With rev-vdW-DF2, we obtain for NbW2CN2 [Cm, monoclinic] (+0.75% biaxial strain in the (001) plane) a density of states within about 0.2 eV of the Fermi level of 0.311 states/eV per atom, an energy relative to the unstrained cell of 2.654 meV/atom and a mean in-plane stress, positive in tension of 5.294 GPa.
Calculations on titanium vanadium silicide (Ti3V2Si3) [P6_3/mcm, hexagonal] (+1.5% biaxial strain in the (10-10) plane) with CHGNet 0.3.0 (machine-learned potential) yield an energy relative to the unstrained cell of 3.890 meV/atom and a mean in-plane stress, positive in tension of 2.861 GPa.
Calculations on beta-Si3N4 (-0.5% uniaxial strain along [0001]) with GGA-PBE yield a mean transverse strain of 0.090 %.
With SevenNet-l3i5 (machine-learned potential), we obtain for LiNb4O5F [P4/mmm, tetragonal] a shear modulus (Hill average) of 48.28 GPa, a Young's modulus (Hill average) of 131.5 GPa, an elastic constant C11 of 400.6 GPa, an elastic constant C12 of 99.77 GPa, an elastic constant C13 of 70.17 GPa and an elastic constant C33 of 218.7 GPa.
Experiment gives Hf3S5Se (alloy, P-3m1) a band gap of 1.73 eV (300 K, optical absorption edge). With GGA-PBE, we obtain for Hf3S5Se [P3m1, trigonal] a computed smallest direct gap of 1.410 eV.
In the lab, NaBiO2 (C2/c) shows a volume of 15.60 Å³/atom (diffraction). With PBE+D3(BJ), we obtain for sodium bismuth oxide (NaBiO2) [C2/c, monoclinic] a volume of 15 Å³ per atom.
Calculations on titanium niobium nitride (TiNb2N3) [P-3m1, trigonal] with GGA-PBE yield a lattice constant a of 3.071 Å, a lattice constant c of 15.27 Å, a density of 7.340 g/cm³ and a mean distance to the nearest neighbour of 2.169 Å.
Calculations on an ultrathin sheet of platinum selenide (PtSe2) with HSE yield an electron affinity of 4.2 eV.